DFT results

At the RPBE level, Co2PtPdO4 in C2/m shows an electronic density of states near the Fermi level (within about 0.2 eV) of 0.168 states/eV per atom.
According to SevenNet-l3i5 (machine-learned potential), ZrZn2GeO6 in R3 (remark: without LO-TO splitting) has a highest-frequency Γ mode without LO–TO splitting of 697 1/cm.
According to GGA-PBE, Zn2ZrTiO6 in C2/m has a computed direct band gap of 2.523 eV.
According to GGA-PBE, TaBiSe4 in Cmmm has an enthalpy of formation of -0.35 eV atom⁻¹.
According to Stillinger-Weber (force field), a freestanding sheet of WS2 (+2% biaxial strain in its plane) has an energy relative to the unstrained structure of 10.54 meV per atom and an average in-plane stress (tensile positive) of 2.852 N/m.
At the GGA-PBEsol level, InSbPAs in Pmm2 shows an electronic density of states near the Fermi level (within about 0.2 eV) of 0.293 states/eV per atom and an average Fermi velocity of 7.346 10⁵ m/s.
At the PBE+rVV10L level, a freestanding sheet of SnGeS2TeSe (+2% uniaxial strain in its plane, at right angles to a shortest lattice vector) shows a work function φ of 5.28 eV.
At the GGA-PBEsol level, AlInSb2 in P-4m2 (at 4 GPa) shows a computed band gap of 0.77 eV.
According to r2SCAN meta-GGA, Cd4HgSe2Te3 in Imm2 (+1% biaxial strain in the (100) plane) has a computed band gap of 0.45 eV.
At the rev-vdW-DF2 level, Pb3SnO4 in Pm (-1% biaxial strain in the (001) plane) (remark: doubtful) shows a hole effective mass (harmonic mean over directions) of 2.379 m_0.
At the GGA-PBEsol level, Ga5In3N8 in Pm (+1.5% biaxial strain in the (001) plane) shows an atomic volume of 13.0 Å³/atom.
At the GGA-PBE level, Al4P3As in Amm2 shows a compression modulus of 79 GPa.
At the GGA-PBE level, PtPd2CoSi4 in Pm (remark: doubtful: it includes the strain energy of another functional's geometry) shows an enthalpy of formation of -0.57 eV atom⁻¹.
At the DFT-LDA level, Hf6C5 in C2/m shows an electronic density of states near the Fermi level (within about 0.4 eV) of 0.226 states/eV per atom.
According to HSE06@PBE, Ca3SrF8 in Pm-3m (+1% uniaxial strain along [111]) has a computed direct band gap of 9.298 eV.
At the Stillinger-Weber (force field) level, Zn2SSe in P3m1 (+2.4% biaxial strain in the (0001) plane) shows an atomic volume of 22.0 Å³/atom.
According to GGA-PBE, In3FeY10 in P63/mmc has a largest single-site spin moment (m_max) of 0.000 μ_B.
At the rev-vdW-DF2 level, W2NCl8 in P-1 (+2% biaxial strain in the (001) plane) shows a unit-cell edge length a of 6.347 Å, a b-axis lattice constant of 6.410 Å, a unit cell dimension c of 6.927 Å, a ρ_calc of 3.999 g/cm3, a mean nearest-neighbour distance of 2.193 Å and a minimum first-shell distance around Cl of 2.274 Å.
At the GGA-PBE level, SnSi7C8 in P3m1 (+4.5% shear strain between [0001] and [1-100]) shows an energy relative to the unstrained structure of 9.558 meV per atom and a τ of 6.073 GPa.
At the GGA-PBEsol level, CuLi2CsS2 in P-6m2 shows a ρ_calc of 3.448 g/cm3, a mean nearest-neighbour distance of 2.850 Å, a unit-cell edge length a of 4.890 Å, a unit cell dimension c of 6.383 Å and a mean Cs-site bond distance (CN = 3) of 2.823 Å.
According to PBE+D3(BJ), Al4Se3S in P3m1 has a unit-cell edge length a of 3.684 Å, a unit cell dimension c of 16.16 Å, a ρ_calc of 3.294 g/cm3, a mean nearest-neighbour distance of 2.418 Å, a minimum first-shell distance around Se of 2.439 Å and a maximum distance from Se to its first-shell neighbors of 2.440 Å.
At the WC level, GeCO4 in F-43m shows a computed direct band gap of 3.505 eV.
According to PET-OMat-S (machine-learned potential), PbSi2CGe2 in Imm2 (remark: doubtful: it relaxed to a cell whose proportions differ from the given one's by over 8%) has a lowest Γ-point phonon frequency excluding acoustic modes (imaginary reported as negative) of 44.02 1/cm.
According to PBE+SOC, LiNaTe in P4/nmm (remark: without LO-TO splitting) has a highest-frequency Γ mode without LO–TO splitting of 348 1/cm.
According to r2SCAN+D3(BJ), PtZrSe4 in P2/m has a unit-cell edge length a of 6.062 Å, a b-axis lattice constant of 3.758 Å, a unit cell dimension c of 6.161 Å, a ρ_calc of 7.129 g/cm3, a mean nearest-neighbour distance of 2.574 Å and a conventional unit cell angle β of 92.16 °.
According to revTPSS, MnCsI3 in P63/mmc (+3% biaxial strain in the (0001) plane) has a computed band gap of 2.18 eV.
At the PET-MAD-S 1.6 (machine-learned potential) level, TaNbP2 in Imm2 (-2% biaxial strain in the (010) plane) shows an atomic volume of 15.5 Å³/atom.
As measured, BAs (F-43m) has a volume of 13.63 Å³/atom (diffraction). At the PET-OMAD-S (machine-learned potential) level, w-BAs shows an atomic volume of 13.7 Å³/atom.
In experiments on Rh (Fm-3m), the volume is 13.75 Å³/atom (diffraction). According to GFN1-xTB (tight binding), hcp Rh in P63/mmc has an atomic volume of 14.4 Å³/atom.
According to PET-OMat-S (machine-learned potential), Zn2Hg3Cd3Se8 in Cmm2 (+2.4% biaxial strain in the (001) plane) has an atomic volume of 29.0 Å³/atom.
At the GGA-PBE level, Sn2Ag3Pd3 in Pmm2 (on the lattice of Ni3Ag3Sn2) shows a mean nearest-neighbour distance of 2.753 Å and a mean Pd-site bond distance (CN = 12) of 2.837 Å.
According to GGA-PBEsol, Ti2LaKO6 in Amm2 (-2% biaxial strain in the (001) plane) has a maximum distance from O to its first-shell neighbors of 1.977 Å and a strain perpendicular to the (001) plane of 1.462 %.